[WC] Al1 As2 Ga2 N1 [#44], uniaxially strained by +1.5% along [100]: theoretical bandgap energy = 0.00 eV
[PBEsol+D3] CsKSn2O3 [C2], on the lattice of CsKPb2O3: theoretical bandgap energy = 1.30 eV
[HISS+SOC] Au1 Cu1 Mg2 [#123], using the Mg2AuAg cell parameters: theoretical bandgap energy = 0.00 eV
[hybrid DFT (HSE06)] O4 Te1 Zn1 [#13], 8 GPa: theoretical bandgap energy = 3.09 eV
[DFT (r2SCAN)] Be5Pt [F-43m], +3.38% shear strain between [001] and [110]: theoretical bandgap energy = 0.00 eV
[hybrid DFT (HSE06)] Hg1 S3 Se3 Zn5 [#156]: theoretical bandgap energy = 1.85 eV
[hybrid DFT (HSE06)] As1 Na1 Sn1 [#160]: theoretical bandgap energy = 0.81 eV; vs lab value: As1 Na1 Sn1 (P63mc): band gap 0.65 eV (powder, diffuse reflectance)
[TASK] Co1 La1 Si3 [#42]: theoretical bandgap energy = 0.00 eV
[hybrid DFT (HSE06)] Mg2 O3 Zn1 [#129], uniaxially strained by +3% along [100], zero transverse strain: theoretical bandgap energy = 3.97 eV
[HSE12s] La3 O1 Sn1 [#221]: theoretical bandgap energy = 0.00 eV
[hybrid DFT (HSE06)] Br2 Cs1 I4 In2 Y1 [#1], uniaxially strained by +2% along [001], zero transverse strain: theoretical bandgap energy = 3.05 eV
[hybrid DFT (HSE06)] Zr2VIn3 [R-3m]: theoretical bandgap energy = 0.00 eV
[hybrid DFT (HSE06)] C1 Ge1 Sn1 [#22]: theoretical bandgap energy = 0.00 eV
[HSE06+D3] N3Cl [Cmc21], at 4 GPa: theoretical bandgap energy = 3.54 eV
[hybrid DFT (HSE06)] Nb1 Rh1 Ta1 Ti1 [#216]: theoretical bandgap energy = 0.00 eV
[HISS] B1 Ca2 Co2 Si1 [#71]: theoretical bandgap energy = 0.00 eV
[BEEF-vdW] Co1 Rh1 Ta1 [#12], biaxially strained by -1.5% in the (001) plane, cell otherwise fixed: theoretical bandgap energy = 0.00 eV
[HSEsol] K3 S1 Se3 Ta1 [#8]: theoretical bandgap energy = 3.31 eV
[PBEsol+SOC] Al1 Cu2 Mo1 [#194]: theoretical bandgap energy = 0.00 eV
[HLE17] Se1 Te5 Zn6 [#8]: theoretical bandgap energy = 1.61 eV
[evGW0@r²SCAN] Cr3 S1 Se5 V1 [#1] (remark: doubtful): theoretical bandgap energy = 0.78 eV
[HSE06+D3] CuC2N3 [Cmcm]: theoretical bandgap energy = 3.88 eV
[DD-r²SCANH+SOC] Hf2 S2 Se4 Sn1 [#156], uniaxially strained by +1% along [11-20]: theoretical bandgap energy = 1.10 eV
[B3LYP] C2 Hf1 Si1 [#26], (001) in-plane biaxial strain of -1.2%: theoretical bandgap energy = 1.28 eV
[MGGAC] scandium monogermanide [#63]: theoretical bandgap energy = 0.00 eV
[HSE12s] In7Sn2 [P-31m], -0.8% biaxial strain in the (11-20) plane: theoretical bandgap energy = 0.00 eV
[DFT (r2SCAN)] Mg3BN3 [P4/mmm]: theoretical bandgap energy = 0.63 eV
[GLLB-SC] SrB2PtO6 [R-3], at 8 GPa: theoretical bandgap energy = 3.84 eV
[optB88-vdW] B1 Cu2 Ga1 Se4 [#82]: theoretical bandgap energy = 1.10 eV
[HSEsol] BaSr3Ni4Si4 [I4mm], +0.75% biaxial strain in the (100) plane: theoretical bandgap energy = 0.00 eV
[hybrid DFT (HSE06)] Cu1 Mg1 Sr2 [#99]: theoretical bandgap energy = 0.00 eV
[DSH] Li6PO5I [F-43m]: theoretical bandgap energy = 8.61 eV